Computed values

According to PET-OMat-S (machine-learned potential), monoclinic GaAlBiSb in Cc, #9 (strained +3% in shear between [001] and [010]) (remark: without LO-TO splitting) has a top zone-centre optical mode of 296 cm-1.
At the HSE level, tetragonal ScPS in P4/nmm, #129 (cell parameters taken from ScAsS) (remark: without LO-TO splitting) shows a top zone-centre optical mode of 278 cm-1.
At the HSE level, cubic PdMgSn in F-43m, #216 (remark: without LO-TO splitting) shows a top zone-centre optical mode of 226 cm-1.
At the r²SCAN level, orthorhombic NbCoMo$_{4}$ in Cmm2, #35 (remark: without LO-TO splitting) shows a top zone-centre optical mode of 271 cm-1.
According to EAM (force field), gamma-TiAl (under uniaxial strain of -3% in the [001] direction, other dimensions fixed) (remark: without LO-TO splitting) has a top zone-centre optical mode of 454 cm-1.
According to EAM (force field), Pt5Ag3 in Cmmm (remark: without LO-TO splitting) has a top zone-centre optical mode of 202 cm-1.
At the GGA-PBEsol level, tetragonal FePd$_{3}$ in I4/mmm, #139 (remark: without LO-TO splitting) shows a top zone-centre optical mode of 226 cm-1.
At the r²SCAN level, monoclinic Ta$_{3}$Nb$_{3}$As$_{3}$Sb$_{2}$P in C2, #5 (remark: without LO-TO splitting) shows a top zone-centre optical mode of 347 cm-1.
Measurements on CdTe (F-43m) find a highest zone-centre phonon of 141 cm⁻¹ (Raman scattering). At the Stillinger-Weber (force field) level, hexagonal CdTe (remark: without LO-TO splitting) shows a top zone-centre optical mode of 170 cm-1.
At the r²SCAN level, rhombohedral Ag$_{5}$Pd in R32, #155 (cell parameters taken from Ag$_{5}$In) (remark: without LO-TO splitting) shows a top zone-centre optical mode of 146 cm-1.
According to PET-OMat-S (machine-learned potential), Ir2RhAg in Pmm2 (remark: without LO-TO splitting) has a top zone-centre optical mode of 204 cm-1.
According to MACE-MPA-0 (machine-learned potential), tetragonal ScRuRh$_{2}$B in P4/mmm, #123 (remark: without LO-TO splitting) has a top zone-centre optical mode of 573 cm-1.
At the HSE level, rhombohedral Sc$_{3}$S$_{2}$ in R-3m, #166 (strained +2.25% in shear between [11-20] and [0001]) (remark: without LO-TO splitting) shows a top zone-centre optical mode of 346 cm-1.
At the GFN1-xTB (tight binding) level, rhombohedral SnBi$_{2}$Se$_{2}$Te$_{2}$ in R3m, #160 (-1.6% equibiaxial strain in (0001)) (remark: without LO-TO splitting) shows a top zone-centre optical mode of 209 cm-1.
According to GGA-PBEsol, Pb2Cd2SSe3 in Pm (remark: without LO-TO splitting) has a top zone-centre optical mode of 188 cm-1.
According to r2SCAN+D3(BJ), rhombohedral VSe$_{2}$ in R3m, #160 (P = 1 GPa) (remark: without LO-TO splitting) has a top zone-centre optical mode of 358 cm-1.